First-principles data

| formula | symmetry | system | functional | remark | result | experiment |
|---|---|---|---|---|---|---|
| orthorhombic TiW3 | #71 | - | DFT-r2SCAN | - | formation energy per atom -0.1 eV atom⁻¹ | - |
| hexagonal ErPd3Zn2 | #194 | (0001) slab | DFT-r2SCAN | - | electron work function 4.4 eV | - |
| tetragonal ordered Cd0.5Zn0.5Se | #115 | - | DFT-r2SCAN | - | mass density 5.44 g/cc; decomposition energy (negative if stable) 15 meV per atom; E_coh 2.69 eV atom⁻¹ | - |
| rhombohedral HoU2Ni9 | #166 | - | DFT-r2SCAN | 4f moments left out | maximum atomic magnetic moment μ_max 1.70 μ_B; μ_0M_s 0.00 T; Fermi-level spin polarization magnitude 0.00 %; energy of the lowest non-ferromagnetic order relative to the ferromagnetic state -8 meV per magnetic atom | - |
| Ba3Nb2O8 | R-3 | - | DD-r2SCANH with spin-orbit coupling | - | E_g^dir − E_g (DD-r2SCANH) 0.11 eV | - |
| cubic BaTiO3 | #221 | - | r2SCAN+rVV10 | - | volume per atom 13 Å³/atom | volume = 13.14 Å³/atom (298 K, diffraction) |
| Ruddlesden-Popper Ba2ZrO4 | #139 | interstitial Pd (Pd_i) | DFT-r2SCAN | - | E_bind (single Pd interstitial) -2.87 eV; volume occupied by a single inserted Pd atom 16.1 Å3; net cell magnetic moment change ΔM for one added Pd atom 0.00 μ_B | - |
| Ca3Cu4Sn4 | Immm | (114) surface | DFT-r2SCAN | - | electron work function 3.8 eV | - |
| orthorhombic La2Ni9Sb | #65 | (111) slab | DFT-r2SCAN | - | surface energy per unit area 1.6 J m-2 | - |
| monoclinic Ag2CdSiSe2S2 | #5 | - | DFT-HSE06 | - | formation energy per atom -0.5 eV atom⁻¹ | - |
| tetragonal Hf2Si | #140 | - | r2SCAN+rVV10 | - | formation energy per atom -0.8 eV atom⁻¹ | formation enthalpy = -188.3 kJ/mol |
| hexagonal Sr3(BO3)As | #194 | - | DFT-r2SCAN | - | separation between the STH level and the top of the valence band 0.66 eV; self-trapping energy E_ST of a hole 0.19 eV | - |
| hexagonal Sc3PdAl3Ge2 | #189 | (21-30) slab | r2SCAN+rVV10 | - | surface energy per unit area 1.5 J m-2 | - |
| CsCl-type RuSi | - | - | DFT-r2SCAN | - | formation energy per atom -0.6 eV atom⁻¹ | RuSi (phase not stated): formation enthalpy = -15.9 kcal/mol (298 K) |
| perovskite NaSbO3 | Pnma | - | DFT-r2SCAN | - | volume per atom 11 Å³/atom | volume = 11.21 Å³/atom (diffraction) |
| scheelite-type YAsO4 | - | - | DFT-HSE06 | the crystal is unstable | energy required to liberate one O2 molecule 4.49 eV per molecule | - |
| monoclinic HgAu2GeTe2Se2 | #5 | (001) slab | HSE06, as a correction to r2SCAN+rVV10 | about 0.3 eV more on a face of like energy | HSE06 ionization potential of the most stable surface 5.56 eV; depth of the HSE06 conduction band minimum below the vacuum level 4.01 eV | - |
| orthorhombic La5Ga2Sb2 | #64 | - | DFT-r2SCAN | - | modulus of elasticity in shear 20 GPa; Young's modulus (Y) 52 GPa | - |
| Na3SbTe3 | P213 | (221) surface | r2SCAN+rVV10 | may be polar | surface energy per unit area 0.4 J m-2 | - |
| monoclinic Hf2TiN2 | #12 | neutral N vacancy (V_N) | DFT-r2SCAN | - | change in total supercell magnetisation on introducing a vacancy 1 μ_B | - |
| MgSc2S4 | Fd-3m | (311) surface | DFT-r2SCAN | - | surface energy per unit area 0.8 J m-2 | - |
| BaIn2Al2 | I4/mmm | - | r2SCAN+rVV10 | - | bulk modulus B_0 50 GPa | - |
| orthorhombic Hf3Cu2Ge3 | #63 | (130) slab | DFT-r2SCAN | - | adsorption energy of intact H2O (r²SCAN) -1.00 eV | - |
| calcium-ferrite-type CaGa2O4 | Pnma | interstitial O | the study of a defect in HSE06 (with r2SCAN's lattice and size correction) | - | HSE06 donor charge transition level below the conduction band minimum 4.20 eV; HSE06 defect acceptor level above the VBM 3.93 eV; deepest defect level from the nearest band edge (HSE06) 1.16 eV | - |
| monoclinic Sr5Ga6O14 | #14 | Zr incorporated on the Ga sublattice (Zr_Ga) | the study of a defect in HSE06 (in r2SCAN's lattice) | - | HSE06 defect acceptor level above the VBM 4.74 eV; deepest defect level from the nearest band edge (HSE06) 0.08 eV; Zr donor level below the conduction band minimum (HSE06) 0.08 eV | - |
| La8Sc7SbO24 | P-1 | (201) surface | DFT-r2SCAN | - | VBM depth below vacuum 5.2 eV | - |
| orthorhombic Ba4ZnSi3 | #25 | (001) slab | DFT-r2SCAN | on the first side of (001), next to Ba and Zn | DFT-r2SCAN reaction barrier for H2 dissociation from the adsorbed molecular precursor 0.17 eV; energy barrier for dissociating gaseous H2 on the surface (r²SCAN) 0.055 eV; r2SCAN final-state (FS) energy of H2 split into neighbouring adsorbates -0.84 eV; transition-state energy E_TS for dissociative adsorption of H2 (r²SCAN) 0.05 eV | - |
| RhZr23N12 | Pmm2 | no spin | DFT-r2SCAN | - | theoretical energy band gap 0.0 eV | - |
| CaFe2Si2 | I4/mmm | - | DFT-r2SCAN | - | mass density 4.37 g/cc; decomposition energy (negative if stable) 33 meV per atom; E_coh 4.50 eV atom⁻¹; N(E_F) 0.37 per eV per atom | - |
| Cd4ZnS5 | R3m | Bi on S's site | r2SCAN, against HSE06's band edges | - | donor ionisation energy (E_C − E_D) 1.35 eV; acceptor CTL w.r.t. VBM 1.53 eV; ionisation energy of the defect's deepest level with respect to the closer band edge 0.84 eV; defect luminescence band maximum 1.13 eV; classical capture barrier 0.79 eV | - |
| tetragonal Pd5GaP | #123 | (100) slab | DFT-r2SCAN | - | surface energy per unit area 1.5 J m-2 | - |
| triclinic Ca2As2O7 | #2 | - | derived from HSE06, and from the study of self-trapping (r2SCAN, with the carrier's self-interaction removed) | - | theoretical E_g − STH level depth 3.12 eV | - |